{"formula": "tritellurium dichloride", "sg": "P21/c", "lab value": "volume 30.26 Å³/atom (diffraction)", "xc": "r2SCAN+rVV10", "volume [Å³/atom]": 31}
{"formula": "rubidium tungstate", "sg": "Cmcm", "xc": "DFT (r2SCAN)", "remark": "without LO-TO splitting", "highest zone-center phonon [cm-1]": 942}
{"formula": "DyTaN2", "sg": "P63/mmc", "xc": "DFT (r2SCAN)", "remark": "4f moments left out", "magnetic moment [μB/atom]": 0.0}
{"formula": "Cr1 F8 Hg1", "sg": "R-3", "xc": "hybrid DFT (HSE06)", "computed least direct gap [eV]": 1.33}
{"formula": "Co1 Nb1 P2", "sg": "Pnma", "xc": "r2SCAN, from the Fermi surface", "mean plasma frequency [eV]": 3.10}
{"formula": "Ag1 Ca1 Sn1", "sg": "P63mc", "xc": "DFT (r2SCAN)", "magnetic moment [μB/atom]": 0.0}
{"formula": "Ca2RuH6", "sg": "Fm-3m", "xc": "hybrid DFT (HSE06)", "computed least direct gap [eV]": 3.91}
{"formula": "Ba1 H2 N2 Ra1", "sg": "I41md", "xc": "hybrid DFT (HSE06)", "computed band gap [eV]": 2.3}
{"formula": "Np1 O6 Rb2 Sc1", "sg": "Fm-3m", "xc": "hybrid DFT (HSE06)", "computed least direct gap [eV]": 2.85}
{"formula": "chalcopyrite MgSnP2", "xc": "DFT (r2SCAN)", "density [g/cm³]": 3.40, "energy above competing phases [meV/atom]": -10, "cohesive energy [eV/atom]": 3.35}
{"formula": "Ba1 Sb8 Zn1", "sg": "P4/nmm", "case": "wavelength: 633, thickness: 10", "xc": "PBEsol, from the optical spectrum", "plasma energy of the free electrons [eV]": 6.31}
{"formula": "SnGeI4", "sg": "P2/c", "xc": "a calculation of effective masses (r2SCAN on HSE06+D3's structure, without spin-orbit coupling)", "distance from the holes' edge to the other spin's [eV]": 0.00}
{"formula": "Mo1 Nb4 Sn2 Ti1", "sg": "P-4m2", "xc": "anisotropic Eliashberg theory in PBEsol", "superconducting temperature by anisotropic Eliashberg theory [K]": 19.9}
{"formula": "tin selenide", "sg": "P213", "lab value": "SnSe (orthorhombic Pnma layered): band gap 0.94 eV (powder, 300 K, diffuse reflectance)", "xc": "DFT (r2SCAN)", "computed band gap [eV]": 0.3}
{"formula": "Sc2AuSi2", "sg": "I4/mmm", "case": "element: Au", "xc": "PBEsol, harmonic", "root-mean-square displacement of Au along one axis at 298 K by PBEsol [Å]": 0.114}
{"formula": "RbTaOCl4", "sg": "C2", "xc": "r2SCAN+rVV10", "hydrostatic piezoelectric coefficient [pC/N]": 10.0, "least principal strain coefficient in a field along the polar axis [pC/N]": -11.3, "largest piezoelectric shear coefficient [pC/N]": 31.7, "largest coupling of a shear thickness vibration [%]": 10.6}
{"formula": "As1 Ca1 H1 Zn1", "sg": "P4/nmm", "xc": "DFT (r2SCAN)", "hole mass in the heaviest direction [mₑ]": 5.50, "holes' distance to the next band at their edge [eV]": 0.00, "electrons' least distance to the next band, among the states near their edge [eV]": 0.00, "holes' least distance to the next band, among the states near their edge [eV]": 0.00, "mean mass of the heavier carrier [mₑ]": 0.82}
{"formula": "ZnTlAs", "sg": "P63/mmc", "xc": "DFT (r2SCAN)", "density [g/cm³]": 7.51, "states at Fermi level [per eV per atom]": 0.077}
{"formula": "LiAgB2", "sg": "R3m", "case": "temperature: 800", "xc": "PET-OMAD, by classical dynamics at 300 K", "linear thermal expansion at 300 K in dynamics under a universal potential [10⁻⁶/K]": 17.1}
{"formula": "Ca1 H6 Ir1 Rb1", "sg": "P3m1", "xc": "DFT (r2SCAN)", "density [g/cm³]": 4.14, "energy above competing phases [meV/atom]": 29, "cohesive energy [eV/atom]": 3.21}
{"formula": "Li4BrCl3", "sg": "Pm-3m", "xc": "DFT (r2SCAN)", "magnetic moment [μB/atom]": 0.0}
{"formula": "strontium tetrafluoroborate", "sg": "I4/m", "lab value": "Sr(BF4)2 (phase not stated): formation enthalpy -921 kcal/mol (298 K)", "xc": "DFT (r2SCAN)", "formation energy [eV/atom]": -3.5}
{"formula": "Cs3AuTe2", "sg": "R-3c", "xc": "r2SCAN+rVV10", "volume [Å³/atom]": 51}
{"formula": "L1₁-ordered PtCu", "xc": "r2SCAN+rVV10", "width of the hyperbolic range of photon energy [eV]": 0.00, "chroma C*": 4, "lightness L*": 84, "redness a*": 0.00, "yellowness b*": 4, "least plasma energy over polarisations [eV]": 5.18}
{"formula": "Mg2CoH6", "sg": "Fm-3m", "xc": "DFT (PBEsol)", "formation energy [eV/atom]": -0.3}
{"formula": "CsSrBrCl2", "sg": "I4/mcm", "xc": "hybrid DFT (HSE06)", "computed least direct gap [eV]": 6.29}
{"formula": "Ag1 As1 Ca1 O4", "sg": "Cmcm", "xc": "DFT (r2SCAN)", "hole mass in the heaviest direction [mₑ]": 7.16, "holes' distance to the next band at their edge [eV]": 0.00, "electrons' least distance to the next band, among the states near their edge [eV]": 2.81, "holes' least distance to the next band, among the states near their edge [eV]": 0.00, "distance from the electrons' edge to the other spin's [eV]": 0.00, "distance from the holes' edge to the other spin's [eV]": 0.00}
{"formula": "Hg1 O6 Sb2", "sg": "P-31m", "xc": "DFT (r2SCAN)", "computed least direct gap [eV]": 1.85}
{"formula": "Ga4 Ho1 Na1", "sg": "P-6m2", "xc": "PBEsol, at 300 K with vibrations", "volume at 300 K with vibrations by PBEsol [Å³ per atom]": 19.44}
{"formula": "Ge1 I6 K2 O18", "sg": "P3", "xc": "r2SCAN, of the electrons alone, at long wavelengths", "refractive index": 1.769, "birefringence": 0.079}
{"formula": "Ag1 Cu1 I4 Tl2", "sg": "I-42m", "xc": "DFT (r2SCAN)", "static dielectric constant": 20}
{"formula": "Cu2 Pd5 Pr1", "sg": "I4/mmm", "xc": "DFT (r2SCAN)", "resistivity at 300 K [μΩ cm]": 12}